{"compound": "Sr2HfSnO6", "space_group": "P4/mmm", "method": "SevenNet-0 (machine-learned potential)", "volume [Å³ per atom]": 14.1}
{"compound": "monoclinic Sn2GeSi3N8", "space_group": "Pm, no. 6", "method": "DFT-PBE", "volume [Å³ per atom]": 12.9}
{"compound": "orthorhombic tantalum titanium molybdenum oxide (Ta2TiMoO8)", "space_group": "Imm2, no. 44", "method": "PET-OMat-S (machine-learned potential)", "volume [Å³ per atom]": 12.0}
{"compound": "orthorhombic aluminum lead niobium oxide (AlPb2NbO6)", "space_group": "Pmm2, no. 25", "method": "SevenNet-0+D3(BJ) (machine-learned potential)", "volume [Å³ per atom]": 12.6}
{"compound": "cubic perovskite CsCaF3", "space_group": "Pm-3m", "method": "DFT-PBE", "volume [Å³ per atom]": 19.1}
{"compound": "W2MoN3", "space_group": "P3m1", "system": "+2% biaxial strain in the (0001) plane", "method": "PET-MAD-S 1.6 (machine-learned potential)", "volume [Å³ per atom]": 12.1}
{"compound": "orthorhombic AlBP2", "space_group": "Amm2, no. 38", "method": "PBE+D3(BJ)", "volume [Å³ per atom]": 18.2}
{"compound": "CdZn3SSe3", "space_group": "R3m", "system": "+2% uniaxial strain along [1-100]", "method": "SevenNet-l3i5 (machine-learned potential)", "volume [Å³ per atom]": 24.4}
{"compound": "cubic potassium trifluorostannate(II) (KSnF3)", "space_group": "Pm-3m, no. 221", "method": "DFT-PBEsol", "volume [Å³ per atom]": 20.1, "measured": "KSnF3 (P-1): volume 19.00 Å³/atom (293 K, diffraction)"}
{"compound": "YSc2InP4", "space_group": "I4/mmm", "method": "PET-MAD-S 1.6 (machine-learned potential)", "volume [Å³ per atom]": 20.6}
{"compound": "CsI", "space_group": "Fm-3m", "method": "DFT-PBEsol", "volume [Å³ per atom]": 55.6, "measured": "CsI (Pm-3m): volume 47.62 Å³/atom (diffraction)"}
{"compound": "SrCaZr2O6", "space_group": "Cmmm", "method": "MACE-MPA-0 (machine-learned potential)", "volume [Å³ per atom]": 14.1}
{"compound": "hexagonal niobium manganese selenide (Nb3MnSe6)", "space_group": "P6_322, no. 182", "method": "DFT-PBEsol", "volume [Å³ per atom]": 19.6}
{"compound": "InGa3P3Sb", "space_group": "Pmm2", "system": "-2.4% uniaxial strain along [100]", "method": "PET-OMat-S (machine-learned potential)", "volume [Å³ per atom]": 23.8}
{"compound": "monoclinic Ga2B3N3As2", "space_group": "Cm, no. 8", "system": "P = 6 GPa", "method": "DFT-PBE", "volume [Å³ per atom]": 10.9}
{"compound": "hexagonal Mn6IrPt intermetallic", "space_group": "P-6m2, no. 187", "method": "MACE-MPA-0 (machine-learned potential)", "volume [Å³ per atom]": 12.1}